SnGe12Si3 in P3m1, +1.5% biaxial strain in the (0001) plane by DFT-r2SCAN -> average volume per atom 24 Å3/atom
ZnPd3 in I4/mmm by DFT-HSE06 -> average volume per atom 15 Å3/atom
ZnAlBO₄ in I-4 by DFT-r2SCAN -> average volume per atom 10 Å3/atom
Ca₂Pd₄SiGeBi₂ in Amm2 by SevenNet-0 (machine-learned potential) -> average volume per atom 22 Å3/atom
Ni₄CuAgAl₂ in Cmmm by DFT-HSE06 -> average volume per atom 12 Å3/atom
ordered In₀.₅Ga₁.₅O₃ in R-3 by AM05 -> average volume per atom 11 Å3/atom
TiIrRhIn in I-4m2, +0.5% biaxial strain parallel to (001) by DFT-PBEsol -> average volume per atom 15 Å3/atom
In₂AlNSb₂ in P3m1 by DFT (LDA) -> average volume per atom 25 Å3/atom
LiAgC2 in P-6m2 by DFT-PBEsol -> average volume per atom 16 Å3/atom
Ba4Pd4Te3Se in Imm2, +3% biaxial strain in the (010) plane by DFT-PBEsol -> average volume per atom 28 Å3/atom
MoN in P6₃/mmc, uniaxially strained by +0.75% along [0001] by DFT-PBEsol -> average volume per atom 10 Å3/atom [observed: unstrained MoN (P63mc): volume = 10.01 Å³/atom (diffraction)]
Ru2N in R-3m, at 8 GPa by DFT (LDA) -> average volume per atom 10 Å3/atom